L10 NiPt
functional: rSCAN
magnetic moment per atom: 0.64 μB per atom
observed: Ni0.5Pt0.5 (alloy, Fm-3m): saturation moment per atom = 0.22 μB (average moment per atom)

NiCO3 (R-3c), +1% biaxial strain in the (0001) plane, other dimensions held
functional: mBJ
magnetic moment per atom: 0.00 μB per atom